First-principles data

## Cr3Si-type PtV₃, biaxially strained by +2% in the (001) plane, cell otherwise fixed
DFT (r2SCAN) results
⟨d_NN⟩: 2.484 Å
shortest Pt–neighbor distance in the first coordination shell: 2.691 Å
maximum distance from Pt to its first-shell neighbors: 2.727 Å

## CuFeO₃ [R3̄]
DFT (PBEsol) results
remark: doubtful: the gap is so narrow that the bands may be crossed or inverted
calculated minimum direct energy gap: 0.038 eV

## YAuSnS3 [Cmcm], +0.75% biaxial strain in the (001) plane
DFT (r2SCAN) results
atomic volume: 24.7 A^3/atom

## GaHgSbTe [R3m]
DFT (r2SCAN) results
cell length a: 4.455 Å
c-axis lattice parameter: 22.31 Å
theoretical density: 6.751 g/cm³
⟨d_NN⟩: 2.685 Å

## Pt₅PdGe₃ [Amm2]
hybrid DFT (HSE06) results
calculated E_gap: 0.00 eV

## In₃Sc₄N₇ [I4mm]
PET-OMat-S+D3(BJ) (machine-learned potential) results
remark: without LO-TO splitting
highest phonon wavenumber at q = 0 (without LO–TO splitting): 630 1/cm

## GaInTi₄C₂ [R3̄m]
PET-MAD-S 1.6 (machine-learned potential) results
lowest q = 0 optical phonon frequency ν_opt (minus sign if imaginary): 83.84 1/cm

## krypton [P6₃/mmc], under 8 GPa pressure
B3PW91 results
calculated minimum direct energy gap: 9.604 eV
measured: Kr (solid, Fm-3m) at ambient pressure: band gap = 11.7 eV (20 K, optical absorption)

## PbSi₄C₅ [Cm]
GFN1-xTB (tight binding) results
lowest q = 0 optical phonon frequency ν_opt (minus sign if imaginary): 113.8 1/cm

## chalcopyrite silver aluminium selenide, -1.6% [110] uniaxial strain
DFT (r2SCAN) results
atomic volume: 24.5 A^3/atom
measured: unstrained AgAlSe2 (I-42d): volume = 23.83 Å³/atom (diffraction)

## Ga₂Nb₄GeC [P3̄m1]
DFT (PBEsol) results
atomic volume: 15.5 A^3/atom

## In₃AlN₃As [Pm]
LAK results
remark: doubtful: it includes the strain energy of another functional's geometry
E_form: -0.27 eV/atom